DFT results

La₃N₃O₄Sn₂ in No. 71 | DFT-PBE | V/N 14.9 Å3/atom
chalcopyrite As₂SnZn | DFT-PBEsol (remark: without LO-TO splitting) | maximum zone-center phonon frequency (no LO-TO splitting) 239 cm⁻¹
Ge₂HfNbSi₂ in No. 5 | MACE-MPA-0 (machine-learned potential) | bulk modulus B_0 168 GPa
NbRu₄Ta₂Ti in No. 65 | PET-OMAD-S (machine-learned potential) | G_Hill 71.95 GPa | E_VRH 196.3 GPa
InGa2Al3As6 in Pm, +4.5% shear strain between [010] and [001] | DFT-PBEsol | energy difference ΔE with respect to the unstrained lattice 4.968 meV atom⁻¹ | τ_shear 1.490 GPa
ordered GaP₀.₇₅As₀.₂₅ in No. 8, under uniaxial strain of +3% in the [010] direction | PET-OMAD-S (machine-learned potential) | V/N 21.0 Å3/atom
STeW in No. 160 | PBE+D3(BJ) | V/N 20.2 Å3/atom
α′-AlH₃ | DFT-PBE | formation energy -0.01 eV per atom [measured: AlH3 (hexagonal, R-3c): formation enthalpy -2.73 kcal/mol (298.15 K, decomposition calorimetry)]
B₂N₃Sb in No. 194 | rev-vdW-DF2 | mean density of states in a window of roughly ±0.4 eV centred on E_F 0.425 states/eV per atom
CdCl2-type NiCl2 in R-3m | rev-vdW-DF2 | V/N 19.4 Å3/atom [measured: volume 20.31 Å³/atom (diffraction)]
Hf3ZrO8 in P1 | DFT-PBE | hole conductivity effective mass (directional harmonic mean) 2.439 m₀ | G_Hill 95.54 GPa | E_VRH 247.2 GPa | Poisson's ratio (Hill) 0.294 | polycrystalline longitudinal sound velocity 6.070 km s⁻¹
AgLi₇O₄ in No. 215 | PBE+D2 | calculated direct band gap 2.721 eV
La₄O₄SSe in No. 10, (001) in-plane biaxial strain of +3.6%, no out-of-plane cell relaxation | DFT-PBE | hole conductivity effective mass (directional harmonic mean) 1.159 m₀ | energy difference ΔE with respect to the unstrained lattice 32.74 meV atom⁻¹ | average of the two in-plane principal stresses (tension taken as positive) 6.507 GPa
CoRu₇ in No. 123 | MACE-MPA-0 (machine-learned potential) | formation energy 0.14 eV per atom
ordered Mg₀.₅Zn₀.₅O in No. 166, under uniaxial strain of -1.6% in the [11̄00] direction | rev-vdW-DF2 | calculated direct band gap 2.639 eV [measured: Mg0.5Zn0.5O (alloy, P63mc): band gap 4.5 eV (film)]
ordered GaSe₀.₇₅S₀.₂₅ in No. 156 | PBE+D3(BJ) | formation energy -0.59 eV per atom